DFT results

In3AlGa2N6 (P31m, No. 157), uniaxial [0001] strain of -3% by PBEsol => average volume per atom 13 Å3/atom
YSc2In2N5 (R-3m, No. 166), uniaxial [1-100] strain of -1% by PBEsol => average volume per atom 12 Å3/atom
GaLuO3 (Imm2, No. 44) by r²SCAN+D3(BJ) => average volume per atom 11 Å3/atom
CuH (P63mc) by PBE+D3(BJ) => average volume per atom 8 Å3/atom [measured: volume = 8.36 Å³/atom (diffraction)]